| Formula | Symmetry | System | Method | Remark | Result | observed |
|---|---|---|---|---|---|---|
| CoCuAl2 | P4/mmm, no. 123 | - | PET-OMat-S (machine-learned potential) | - | VRH shear modulus G 66.29 GPa; Hill-averaged Young's modulus 171.8 GPa; elastic stiffness coefficient c11 192.7 GPa; elastic stiffness coefficient c12 115.9 GPa; elastic stiffness coefficient c13 120.9 GPa; elastic stiffness coefficient c33 164.1 GPa | - |
| ordered In0.5Ga0.5As | P3m1, no. 156 | - | OFR2 | - | volume per atom 25.2 Å³/atom | - |
| ordered LaPdZn0.5Cd0.5 | P-3m1, no. 164 | - | GGA-PBEsol | - | density of electronic states g(E) within roughly 0.4 eV on either side of the Fermi level 0.725 states/eV per atom | - |
| Sc4FePt | P4/mmm, no. 123 | - | PET-OMat-S (machine-learned potential) | - | volume per atom 19.9 Å³/atom | - |
| Cs2SeI6 | Fm-3m, no. 225 | - | GGA-PBEsol | - | VRH shear modulus G 6.30 GPa; Hill-averaged Young's modulus 16.17 GPa; elastic stiffness coefficient c11 17.87 GPa; elastic stiffness coefficient c12 9.66 GPa; elastic stiffness coefficient c44 8.40 GPa | - |
| Lu2Mn2O7 | Fd-3m | at 4 GPa | r2SCAN meta-GGA | - | unit-cell edge length a 9.760 Å; crystal density 8.171 g/cm^3; ⟨d_NN⟩ 1.953 Å; avg. NN distance at the Mn site (6 neighbors) 1.893 Å | Lu2Mn2O7 (Fd-3m) at ambient pressure: a = 9.827 Å |
| SrCaZnP2 | Cmc21, no. 36 | -3% equibiaxial strain in (001) | PET-OMat-S+D3(BJ) (machine-learned potential) | - | ΔE vs. the undeformed cell 15.67 meV/atom; mean in-plane normal stress in the tension-positive convention -3.770 GPa | - |
| VPt2S6 | P-3m1, no. 164 | - | DFT-LDA | - | density of electronic states g(E) within roughly 0.2 eV on either side of the Fermi level 0.293 states/eV per atom; spin polarization ratio near the Fermi energy 67.92 %; max. atomic spin moment m_s 1.119 μ_B; magnetocrystalline anisotropy energy (positive for an easy axis) 0.013 meV/atom; uniaxial magnetocrystalline anisotropy constant K_u (positive for easy axis) 0.114 MJ/m³; orbital contribution to the magnetic moment of the most magnetic element -0.025 μ_B | - |
| Pt3Ni5 | P4/mmm, no. 123 | - | GGA-PBEsol | - | unit-cell edge length a 2.659 Å; unit-cell edge length c 13.88 Å; crystal density 14.87 g/cm^3; ⟨d_NN⟩ 2.517 Å | - |
| Sn2BiNbO6 | R3 | +1.5% uniaxial strain along [11-20] | LC-ωPBE | - | computed band gap 7.21 eV | - |
| Ru5Ge | Cmmm | +1.5% shear strain between [001] and [100] | r2SCAN meta-GGA | - | density of electronic states g(E) within roughly 0.2 eV on either side of the Fermi level 1.037 states/eV per atom; ΔE vs. the undeformed cell 1.922 meV/atom; shear stress 2.948 GPa | - |
| CrRu2ZnHg | Pmmn, no. 59 | - | GGA-PBEsol | - | softest optical mode frequency at q = 0 (negative if unstable) 20.09 1/cm | - |
| GaAl2B2As5 | R3m, no. 160 | - | MGGAC | - | strong-absorption onset (α = 10 μm⁻¹) 3.183 eV; reflectance R at λ = 589 nm 26.61 %; index of refraction at 589 nm 3.131; extinction coefficient at 589 nm 0.046; index of refraction at 193 nm 2.021; extinction coefficient at 193 nm 2.933 | - |
| C16H6S6 | C2/c, no. 15 | external pressure of 2 GPa | rVV10 | - | computed direct band gap 1.512 eV | - |
| Al7AsSb6 | I-4m2 | - | HSE06 hybrid DFT | - | θ_D from the mean sound velocity 310.2 K | - |
| N2Se3O | Cc, no. 9 | - | HSEsol | - | computed band gap 2.29 eV | - |
| low-cristobalite aluminum phosphate | C2221, no. 20 | - | DFT-LDA | - | energy relative to the P6422 phase -11.78 meV/atom | - |
| ordered Ge0.8Si0.2C | Cm, no. 8 | - | r2SCAN meta-GGA | - | volume per atom 11.8 Å³/atom | - |
| antipolar orthorhombic zirconia | - | +3% [010]/[001] shear strain | GGA-PBEsol | - | CBM effective mass 1.34 m₀ | - |
| Ruddlesden-Popper strontium orthotitanate | - | +3% axial strain in the [110] direction | GLLB-SC | doubtful | CBM effective mass 0.80 m₀ | - |
| C6H4S4 | P21/c | - | r²SCAN+D3(BJ) | - | hole effective mass (harmonic mean over directions) 2.063 m₀ | - |
| Ti3VRh4 | I4/mmm | - | PET-OMat-S (machine-learned potential) | - | formation energy from the elements -0.62 eV/atom | - |
| C12H14Cl4N4O2Pt | P-1, no. 2 | external pressure of 6 GPa | DFT-LDA | - | CBM effective mass 2.16 m₀ | - |
| Co4Cu3Pd | P-6m2, no. 187 | - | OFR2 | - | density of electronic states g(E) within roughly 0.2 eV on either side of the Fermi level 0.802 states/eV per atom; spin polarization ratio near the Fermi energy -62.67 %; max. atomic spin moment m_s 1.782 μ_B | - |